CdCN2 (R-3m): theory against experiment

Lattice constant c. Calculations give 14.53 Å with DFT-PBEsol, 14.53 Å with DFT-HSE06, 14.58 Å with DFT-r2SCAN and 14.62 Å with rev-vdW-DF2. In the lab it is 14.555 Å (diffraction).

Lattice constant a. Calculations give 3.562 Å with rev-vdW-DF2, 3.535 Å with DFT-PBEsol, 3.556 Å with DFT-r2SCAN and 3.578 Å with DFT-HSE06. Experiment gives 3.532 Å (diffraction).

Volume. Calculations give 13.68 Å³/atom with DFT-PBE, 13.31 Å³/atom with DFT-r2SCAN, 13.77 Å³/atom with B3LYP, 13.23 Å³/atom with TM, 14.25 Å³/atom with vdW-DF, 13.11 Å³/atom with DFT-PBEsol, 13.33 Å³/atom with DFT-HSE06, 12.59 Å³/atom with DFT (LDA), 13.05 Å³/atom with PET-OMAD-S (machine-learned potential), 13.17 Å³/atom with OFR2, 13.62 Å³/atom with rVV10, 12.96 Å³/atom with PBEsol0, 13.04 Å³/atom with r²SCAN+D4 and 13.15 Å³/atom with r²SCANh. In the lab it is 13.10 Å³/atom (diffraction).